Q: What does HISS give for Zn3SeTe2 in #44?
A: The calculated VBM–CBM gap is 2.46 eV.

Task: estimate the HSE06 hybrid DFT result for Zn3Mg2Te5 in #119 (uniaxial [110] strain of +0.75%).
Answer: calculated VBM–CBM gap 2.45 eV

Task: estimate the HISS result for CuAgF6 in #148 ((11-20)-plane biaxial strain: +2.4%, cell clamped out of plane).
Answer: calculated VBM–CBM gap 3.39 eV

Task: estimate the HSE06 hybrid DFT result for HfV3P2 in I4mm (+1.5% biaxial strain in the (110) plane, other dimensions held).
Answer: calculated VBM–CBM gap 0.00 eV

Task: estimate the DFT-LDA result for GaV2ZrN in #63.
Answer: calculated VBM–CBM gap 0.00 eV

Task: estimate the HSE06 hybrid DFT result for Y2MgSiO6 in #87 (fixed MgLa2SiO6 cell).
Answer: calculated VBM–CBM gap 5.13 eV

Q: What does RS-DDH+SOC give for In3AlP2As2 in P3m1 (-1.5% uniaxial strain along [1-100])?
A: The calculated VBM–CBM gap is 0.90 eV.

Q: What does DFT (PBEsol) give for BiLaBa2O6 in #225?
A: The calculated VBM–CBM gap is 2.37 eV.
When BiLaBa2O6 (C2/m) is measured, the band gap is 1.6 eV (optical absorption).

Q: What does DD-r²SCANH give for Ga3Sc5N8 in #71?
A: The calculated VBM–CBM gap is 1.80 eV.

Task: estimate the HSE06 hybrid DFT result for YCuZn in Cmcm.
Answer: calculated VBM–CBM gap 0.00 eV

Task: estimate the WC result for BiZr2 in #139.
Answer: calculated VBM–CBM gap 0.00 eV

Q: What does DFT (PBEsol) give for NiPtAuTa in #119?
A: The calculated VBM–CBM gap is 0.00 eV.

Task: estimate the M06-2X result for Ga2Al2N3P in Cmm2.
Answer: calculated VBM–CBM gap 3.57 eV

Q: What does DFT-LDA give for rhombohedral graphite (carbon) in #166?
A: The calculated VBM–CBM gap is 0.00 eV.
Experimentally, C (phase not stated) has a band gap of 5.4 eV.

Task: estimate the HSE06 hybrid DFT result for MgBe3S3Se in #156.
Answer: calculated VBM–CBM gap 4.06 eV

Task: estimate the r²SCAN+D3(BJ)-ATM result for CaSr5O6 in #12.
Answer: calculated VBM–CBM gap 3.83 eV

Task: estimate the r²SCANh result for RbTaSe2 in P-6m2.
Answer: calculated VBM–CBM gap 1.11 eV

Task: estimate the DFT-LDA result for TaSnTiSe6 in #156.
Answer: calculated VBM–CBM gap 0.00 eV

Q: What does r2SCAN meta-GGA give for PtIrMo in #107?
A: The calculated VBM–CBM gap is 0.00 eV.

Task: estimate the PBEsol0 result for Mg4Te3Se in #221.
Answer: calculated VBM–CBM gap 1.65 eV

Q: What does r²SCAN+D3(BJ)-ATM give for Ti3SO5 in #157?
A: The calculated VBM–CBM gap is 2.36 eV.

Q: What does HSEsol give for Sn3S5Se in #157 ((0001) plane strained biaxially by +1.5%)?
A: The calculated VBM–CBM gap is 1.90 eV.

Q: What does r²SCAN+D3(BJ) give for ThMgI6 in #162?
A: The calculated VBM–CBM gap is 2.98 eV.

Q: What does HSE06 hybrid DFT give for Al2InNAs2 in #119 ((001)-plane biaxial strain: +3%, cell clamped out of plane)?
A: The calculated VBM–CBM gap is 0.40 eV.

Task: estimate the DFT (PBEsol) result for BiAlGaSb in #9 (+4.5% [001]/[010] shear strain).
Answer: calculated VBM–CBM gap 0.00 eV

Q: What does HSE12 give for SnRe3 in #223?
A: The calculated VBM–CBM gap is 0.00 eV.

Q: What does HSE06 hybrid DFT give for Cu3Al in I4/mmm?
A: The calculated VBM–CBM gap is 0.00 eV.

Task: estimate the r2SCAN meta-GGA result for corundum-type indium oxide in #167 ((11-20) plane strained biaxially by +1.5%).
Answer: calculated VBM–CBM gap 1.69 eV
Experiment gives unstrained In2O3 (corundum (α), R-3c) an optical gap of 3.7 eV.

Q: What does AM05 give for rhombohedral LaAlO3 in R-3c (+0.8% uniaxial strain along [0001])?
A: The calculated VBM–CBM gap is 3.76 eV.
Experiment gives unstrained LaAlO3 (perovskite, R-3c) a band gap of 5.6 eV.

Task: estimate the DD-PBE0 result for gallium nitride in #160 ((0001) plane strained biaxially by -0.8%).
Answer: calculated VBM–CBM gap 3.30 eV
In the lab, unstrained GaN (P63mc) shows a band gap of 3.39 eV (300 K).

Task: estimate the SCAN0 result for SiSn in #187 (at a pressure of 0.5 GPa).
Answer: calculated VBM–CBM gap 1.44 eV

Task: estimate the HSE06+D3(BJ) result for Sb2S3 in P21/c (+0.8% biaxial strain in the (010) plane).
Answer: calculated VBM–CBM gap 2.33 eV
As measured, unstrained Sb2S3 (Pnma) has a band gap of 1.62 eV.